Calculated properties

According to PW91, orthorhombic Hf$_{3}$Co$_{4}$Ni$_{2}$Si$_{6}$ [Fmmm] (remark: doubtful: it includes the strain energy of another functional's geometry) has a heat of formation of -0.72 eV per atom.
At the PBE level, rhombohedral SnTiN$_{2}$ [R$\bar{3}$m] shows a cell length a of 3.128 Å, a c of 17.70 Å, a density of 6.464 g/cm^3 and an average nearest-neighbour interatomic distance of 2.233 Å.
According to PBEsol, orthorhombic Co$_{3}$Ag [Imm2] has a heat of formation of 0.31 eV per atom.
At the PBEsol level, rhombohedral indium gallium zinc oxide (InGaZnO$_{4}$) [R3m] ([0001] axis strained uniaxially by -1.5%) shows an electron band mass of 0.19 m_e. In experiments on unstrained InGaZnO4 (R-3m), the electron mass is 0.2 m_e (Seebeck coefficient against carrier density).
According to r2SCAN+SOC, a nanosheet of Sn$_{2}$SbPCl$_{2}$ (cell parameters taken from Sn$_{2}$AsPCl$_{2}$) (remark: doubtful) has a conduction band minimum below the vacuum level of 3.85 eV.
According to r²SCAN, MgZnF4 [Cmmm] (-2.25% biaxial strain in the (001) plane) has a calculated smallest valence-to-conduction band gap at the same k-point of 5.989 eV.
At the LDA level, monoclinic InGaSe$_{3}$ [Cm] shows a calculated VBM–CBM gap of 0.34 eV.
According to PET-MAD-S 1.6 (machine-learned potential), rhombohedral SnGeSi$_{8}$C$_{10}$ [R3m] (remark: without LO-TO splitting) has a highest optical phonon frequency at Γ of 925 cm^-1.